First-principles data

Within GGA-PBEsol, orthorhombic Ni2CuTi5 (Imm2) is found to have a density of states within about 0.2 eV of the Fermi level of 1.447 states/eV per atom, a shear modulus (Hill average) of 27.76 GPa, a Young's modulus (Hill average) of 78.30 GPa, a Poisson's ratio (Hill average) of 0.410, a longitudinal speed of sound in a polycrystal of 5.393 km/s and a transverse speed of sound in a polycrystal of 2.104 km/s. Within HSE06, orthorhombic Cs2Cu2ZrTe4 (C222) is found to have a volume of 34.8 Å³/atom. Within SG4, In4NP2As (P3m1) is found to have an energy of formation of 0.04 eV/atom. hexagonal FeGaO3 (P63/mmc) was studied in r²SCAN, where its density equals 5.504 g/cm³, its mean distance to the nearest neighbour equals 1.951 Å, its lattice constant a equals 3.189 Å, its lattice constant c equals 11.89 Å and its mean distance from the Fe site to its 6 nearest neighbours equals 2.085 Å. Experiment gives FeGaO3 (Pna21) a density of 5330 kg/m³, or 5.33 g/cm³. Within r²SCAN, monoclinic Mg2Sc2MnS6 (C2/m) is found to have a largest spin moment on one atom of 4.411 μB. CoRu2 (Cmcm) was studied in HSE06, where its energy of formation equals 0.48 eV/atom. Within r²SCAN, cubic Fe (Fm-3m) is found to have a calculated band gap of 0.00 eV. Measurements on Fe (Im-3m) find a band gap of 0 eV (a metal, no gap). Within HSE06+D3(BJ), trigonal Hf3ZrS5Te3 (P3m1) (biaxially strained by +1.6% in the (0001) plane) is found to have a calculated smallest direct gap of 0.739 eV. Within GGA-PBEsol, MnAlSi (P4/nmm) is found to have a lowest optical phonon at the zone centre (negative if imaginary) of 174.1 cm⁻¹. Within DD-r2SCANH, BaBe2NiB2O6F2 (P-3) is found to have a calculated band gap of 8.53 eV. Within HSE06+D3(BJ), triclinic C26H26S2 (P-1) (at 3 gigapascals) (remark: doubtful: the cell isn't fully relaxed) is found to have a calculated band gap of 2.90 eV. monoclinic C9H4BrN3S2 (P21/c) was studied in HSE06+D3, where its calculated smallest direct gap equals 2.594 eV.